PbS2 in I4/mcm by hybrid DFT (HSE06) -> calculated band-gap energy 0.56 eV
Ga3Pt2PdZr3Li3 in Imm2 by r2SCAN+D3(BJ)-ATM -> calculated band-gap energy 1.28 eV
Lu3LaN2Se2F2 in Cm, (010) plane strained biaxially by +0.5% by PET-MAD-S 1.6 (machine-learned potential) -> V/N 19.1 Å³/atom
PtTeBr2 in P2_1/m by hybrid DFT (HSE06) -> calculated E_g^dir 1.956 eV
Ba3AsCl3 in Pm-3m by PET-OMAD-S (machine-learned potential) -> polycrystalline longitudinal sound velocity 3.603 km/s, aggregate shear-wave velocity V_S 1.994 km/s, elastic-constant Debye temperature T_D 198.1 K
zinc molybdate (ZnMoO4) in I4_1/a, at 4 GPa by DFT (PBEsol) -> V/N 10.5 Å³/atom; vs measured: ZnMoO4 (P-1) at ambient pressure: volume 14.27 Å³/atom (diffraction)
4H-Cu in P63/mmc by DFT (r2SCAN) (remark: doubtful) -> average band velocity magnitude at E_F 10.18 10⁵ m/s
Zn3Hg2S2Te3 in R3m, (10-10) plane strained biaxially by -0.5% by DFT (r2SCAN) -> softest optical mode frequency at q = 0 (negative if unstable) 18.18 cm⁻¹
Ca2BeO3 in Imm2 by mBEEF -> CBM effective mass 0.82 m0
NaScOsH6 in F-43m, at 8 GPa by DFT (LDA) -> softest optical mode frequency at q = 0 (negative if unstable) 220.6 cm⁻¹
Al4Cu2Pt in Cmmm by DFT (PBEsol) -> formation energy from the elements -0.47 eV/atom
MgLa2O4 in Imma, on the lattice of MgY2O4 by DFT (r2SCAN) -> avg. NN distance r_NN 2.105 Å, mean first-shell distance at the La site 2.262 Å
PdTeSe4 in P2/m by SCAN (remark: doubtful: it includes the strain energy of another functional's geometry) -> mixing energy relative to PdTe5 and PdSe5 in the P2/m structure -27.24 meV/atom
Al3Ni5 in Cmmm, (010) plane strained biaxially by +2% by CHGNet 0.3.0 (machine-learned potential) (remark: doubtful: it relaxed to a cell whose proportions differ from the given one's by over 8%) -> softest optical mode frequency at q = 0 (negative if unstable) 58.35 cm⁻¹
Co2Ge2STe3 in R3m by DFT (r2SCAN) -> density of states N(E) averaged over approximately E_F ± 0.2 eV 0.520 states/eV per atom
cubic zirconium mononitride, -2.4% [001] uniaxial strain by hybrid DFT (HSE06) -> calculated band-gap energy 0.00 eV; vs measured: unstrained ZrN (NaCl type, Fm-3m): band gap 0 eV (a metal, no gap)
Al2Zn2Se5 in P-3m1 by rVV10 -> bulk elastic modulus 41 GPa
BeO in P42/mnm, +4.5% uniaxial strain along [100] by DFT (LDA) -> V/N 7.1 Å³/atom; vs measured: unstrained BeO (P42/mnm): volume 6.97 Å³/atom (diffraction)
ZrNbCN in R3m by MACE-MPA-0 (machine-learned potential) -> V/N 11.8 Å³/atom
PtBa2O4 in Pbam by TASK -> direction-averaged hole mass m_h (harmonic mean) 2.511 m0
SNF in P-42_1c, at 2 GPa by HSE06+D3(BJ) -> softest optical mode frequency at q = 0 (negative if unstable) 60.86 cm⁻¹
chalcopyrite copper aluminium diselenide in I-42d, (100) plane strained biaxially by -1% by hybrid DFT (HSE06) -> calculated E_g^dir 2.318 eV; vs measured: unstrained CuAlSe2 (chalcopyrite, I-42d): band gap 2.7 eV (direct)
aluminium oxide (Al2O3) in Pnnm by hybrid DFT (HSE06) -> calculated E_g^dir 5.231 eV; vs measured: Al2O3 (α, R-3c): band gap 8.8 eV (direct)
LiNa5O6 in R32 by MACE-MPA-0 (machine-learned potential) -> formation energy from the elements -1.17 eV/atom
NiMgSi in P4/nmm by DFT (r2SCAN) -> density of states N(E) averaged over approximately E_F ± 0.2 eV 0.489 states/eV per atom
Hg6SeSTe4 in C2 by DFT (PBEsol) -> formation energy from the elements -0.12 eV/atom
Zn4SSe3 in P-43m, at 2 GPa by hybrid DFT (HSE06) -> calculated band-gap energy 2.72 eV
Zn4Ca2B4ON in Cmmm, keeping the Ca2Co4B4ON lattice by optB88-vdW -> calculated band-gap energy 0.00 eV
Ca3SrP2 in R-3m by HISS -> density of states N(E) averaged over approximately E_F ± 0.4 eV 0.394 states/eV per atom
SrCaNb2N2O4 in I4mm by DFT (r2SCAN) -> one-third of the trace of the high-frequency dielectric tensor 4.779, long-wavelength refractive index n_∞ averaged over polarisation directions 2.186, n_e − n_o 0.073
RhFrF6 in R-3 by DFT (PBEsol) (remark: without LO-TO splitting) -> ω_max(Γ) 631 cm⁻¹
InTlCl3 in R3 by DFT (PBEsol) -> lattice parameter a 7.552 Å, c lattice constant 18.91 Å, mass density 4.540 g cm⁻³, avg. NN distance r_NN 2.708 Å, mean nearest-neighbor distance d_NN(Cl) 2.537 Å